Crystal  Space group  Case  Theory  Remark  Result  lab value
MnPd7  Fm-3m  double counting: fixed, bands: r2scan, kelvin: 600  r²SCAN+DMFT at 600 K with a fixed double counting  -  magnetic ions' share of the states at the poorer edge of the gap by DMFT, taken as 0 if there is no gap or a wide band sets it 0.00 %; mean lasting moment of the Mn atoms by DMFT 4.24 μB  -
Fe₃Si₄B (114) surface  I4/mcm  -  DFT (r2SCAN)  -  surface energy 1.29 J/m2  -
Pb3InSe3Br  Pm-3m  -  r²SCAN+rVV10  -  bulk modulus 48 GPa  -
VNiGe (101) surface  Pnma  without spin polarization  DFT-PBEsol  -  work function 4.42 eV  -
TlSe-type InGaTe₂  -  -  r²SCAN+rVV10  -  volume 29.8 Å³/atom  -
Cs₂Fe₂VO₅(PO₄)  C2/m  -  r²SCAN+U  -  largest atomic moment 3.95 μB; magnetisation 0.00 T; lead of parallel spins over the best other order -29 meV per magnetic atom  -
WReCo₂B₂  Pmn2₁  -  DFT (r2SCAN)  -  density 14.21 g/cm³; energy above competing phases 0 meV/atom; cohesive energy 6.53 eV/atom; states at Fermi level 0.46 per eV per atom  -
ZnInTe  Pm  -  r²SCAN+rVV10  -  volume 27.8 Å³/atom  -
YVO₄ (yttrium orthovanadate)  P2₁/c  -  DFT (r2SCAN)  -  density 4.55 g/cm³; cohesive energy 6.57 eV/atom  YVO4 (zircon, I41/amd): density 4.23 g/cm³ (single crystal)
NbIn₅Al  P4/mbm  -  DFT (r2SCAN)  -  magnetic moment 0.00 μB/atom  -
Ru3Te5  R-3m  -  r²SCAN+rVV10  -  formation energy -0.03 eV/atom  -
VCuSi₂  C2  -  DFT (r2SCAN)  -  magnetic moment 0.00 μB/atom  -
TiTcO₄  P2/c  -  r²SCAN+U  -  shear modulus 95 GPa; Young's modulus 251 GPa  -
ZnScO₂  P3  -  DFT (r2SCAN)  -  volume 12.4 Å³/atom  -
Ta₂O₃  R3̄  -  r²SCAN+rVV10  -  formation energy -2.62 eV/atom  -
TeS₂ (tellurium disulfide)  P2₁2₁2  light: 520, lifetime: 1, gap: HSE06, bands: semilocal, shift: 0.22  a photovoltaic cell's simulation (drift-diffusion from r²SCAN+rVV10 and HSE06, with an input set by hand)  with an input set by hand  cell efficiency under the laser at 520 nm 43.6 %; open-circuit voltage under the laser at 520 nm 1.40 V; short-circuit current per watt under the laser at 520 nm 371 mA/W; fill factor under the laser at 520 nm 84 %  -
Y₂TiN₂  Cmm2  -  DFT (r2SCAN)  -  density 5.38 g/cm³; energy above competing phases 34 meV/atom; cohesive energy 6.08 eV/atom; states at Fermi level 0.26 per eV per atom  -
Y₂Ti₂O₇ (yttrium dititanate)  C2/m  -  DFT (r2SCAN)  -  volume 14.7 Å³/atom  Y2Ti2O7 (Fd-3m): volume 11.70 Å³/atom (293 K, diffraction)
W₂Mo₂Mn₃  P6/mmm  -  DFT (r2SCAN)  -  density 12.10 g/cm³; energy above competing phases 112 meV/atom; cohesive energy 5.16 eV/atom; states at Fermi level 0.52 per eV per atom  -
YSn2TaN4  P3m1  -  r²SCAN+rVV10  the magnetic order is undecided  largest atomic moment 0.09 μB; magnetisation 0.03 T; size of the spin polarisation at Fermi level 44 %  -
AlCr₂TiN₄  P3m1  -  DFT (r2SCAN)  the magnetic order is undecided  largest atomic moment 2.43 μB; magnetisation 0.08 T; size of the spin polarisation at Fermi level 12 %; lead of parallel spins over the best other order -162 meV per magnetic atom  -
SiTeI2  Pna21  -  DFT (r2SCAN)  -  shear modulus 4 GPa; Young's modulus 9 GPa  -
Fr₃KPt₂BiSb₃ (101) surface  P2₁/m  -  r²SCAN+rVV10  -  surface energy 0.26 J/m2  -
Cu₃Ti₂Ru₂O₁₂  Pn3̄  -  r²SCAN+U  -  density 5.70 g/cm³; energy above competing phases -9 meV/atom  -